First-principles data

WC+SOC run on L1₂-ordered Pt3Ag finished: theoretical band gap = 0.00 eV
SCAN run on Mo12Pt2AgAl (space group P2/m), -3% biaxial strain in the (010) plane finished: volume = 14.7 Å³ per atom
PBEsol run on MgZnAsF (space group P3m1), at 2 GPa finished: lowest optical phonon at the zone centre (negative if imaginary) = -120.1 cm⁻¹
r2SCAN run on cubic perovskite potassium niobate, +2.4% uniaxial strain along [111] finished: volume = 12.9 Å³ per atom [observed: unstrained KNbO3 (P4mm): volume = 12.98 Å³/atom (diffraction)]
SevenNet-0 (machine-learned potential) run on HgZnSn2O6 (space group R3) finished: energy of formation = -1.31 eV per atom
r2SCAN run on NiAs-type NiTe (space group P63/mmc) finished: mean Fermi velocity = 5.071 10⁵ m/s
PBEsol run on In2GeGa2Te5 (space group R3m), -1% biaxial strain in the (0001) plane finished: strain normal to the (0001) plane = 1.159 %
PBEsol run on AlIn3As4 (space group P-43m) finished: lowest optical phonon at the zone centre (negative if imaginary) = 48.02 cm⁻¹